First-principles data

## Mg2CdZnO4 [P3m1, no. 156], +4.5% shear strain between [1-100] and [0001]
GGA-PBEsol results
lowest zone-center optical phonon frequency (negative if imaginary): 55.12 1/cm

## 1T-TaSe2 [P-3m1, no. 164]
rev-vdW-DF2 results
crystal density: 8.587 g/cc
average nearest-neighbor distance ⟨d_NN⟩: 2.606 Å
a: 3.469 Å
lattice parameter c: 6.287 Å
mean Ta-site bond distance (CN = 6): 2.606 Å
experiment: density 8.569 g/cm³ (1T), a = 3.477, c = 6.263 Å (1T)

## ZrN [P63/mmc]
LDA results
cell volume per atom: 12 Å³/atom
experiment: ZrN (Fm-3m): volume 11.99 Å³/atom (diffraction)

## Tm4MnS7 [Cm, no. 8]
GGA-PBE results
cell volume per atom: 21 Å³/atom

## rock-salt CrN
GGA-PBEsol results
remark: not the ground state
cell volume per atom: 8 Å³/atom
experiment: volume 8.92 Å³/atom (diffraction)

## MgGeC2N4 [C2/m, no. 12], on the lattice of MgSnC2N4
GGA-PBE results
CBM effective mass: 0.45 m_e

## HfTi2SiO8 [Pm, no. 6], -1.5% uniaxial strain along [010]
GGA-PBEsol results
CBM effective mass: 1.02 m_e

## AgCu3O2 [R-3m, no. 166]
r2SCAN+rVV10 results
CBM effective mass: 0.87 m_e

## InBAsSb [R3m, no. 160]
PET-MAD-S 1.6 (machine-learned potential) results
cell volume per atom: 22 Å³/atom

## B2NP [R3m, no. 160], -1% biaxial strain in the (0001) plane
GGA-PBE results
perpendicular strain ε_⊥ along the (0001) normal: 0.242 %

## BaSnO2Se [P4/mmm, no. 123]
GGA-PBE results
remark: without LO-TO splitting
highest phonon wavenumber at q = 0 (without LO–TO splitting): 359 1/cm

## NaLiSe2 [P-3m1]
r²SCAN results
hole conductivity effective mass (directional harmonic mean): 1.179 m_e
total energy with respect to the P63/mmc-ordered phase: -10.83 meV/atom

## Mn6AlSi [Pm-3, no. 200], on the lattice of Mo6AlSi
LDA results
density of states N(E) averaged over approximately E_F ± 0.2 eV: 1.865 states/eV per atom
spin polarization near the Fermi level: -11.51 %
largest local spin magnetic moment μ_spin: 2.708 μB

## Co3RuSi4 [R3, no. 146]
GGA-PBEsol results
formation energy: -0.7 eV atom⁻¹

## 2H-SiC [P63mc], started as wurtzite
HSE results
calculated minimum direct energy gap: 5.074 eV
experiment: SiC (3C, F-43m): smallest direct gap 6.0 eV (298 K)

## Zn2SiGeP4 [Pc, no. 7], +3.6% biaxial strain in the (010) plane
GGA-PBEsol results
E_strained − E_unstrained: 27.20 meV/atom
avg. in-plane stress (+ = tension): 6.020 GPa